formula; symmetry; method; remark; calculated band gap Eg [eV]; experimental value
Ag2PdRuF8; P-1; hybrid DFT (HSE06); -; 2.20; -
CoPd4Au; Pmmm; hybrid DFT (HSE06); -; 0.00; -
SrAu2Te2; P-3m1; hybrid DFT (HSE06); -; 0.00; -
jacobsite (MnFe2O4); -; GW (G0W0 from r2SCAN); -; 1.29; MnFe2O4 (Fd-3m): band gap = 1.5 eV (nanostructure, 6 nm, diffuse reflectance)
BaSrCa2Cl8; P2/m; r2SCAN+rVV10; -; 5.81; -
Li2PaSbO6; R-3; hybrid DFT (HSE06); -; 4.85; -
Ba4YbRu3O12; Cm; hybrid DFT (HSE06); -; 1.48; -
HgIn2NpCl6; R3; r2SCAN+U; -; 1.37; -
MnSbSe4; P2/m; hybrid DFT (HSE06); -; 0.00; -
K3MnO4; I-42m; hybrid DFT (HSE06); -; 3.80; -
Sr2ZnSbP; P2_1/m; hybrid DFT (HSE06); -; 0.99; -
RbTl2TmI6; R3; r2SCAN+rVV10; 4f levels left out; 3.54; -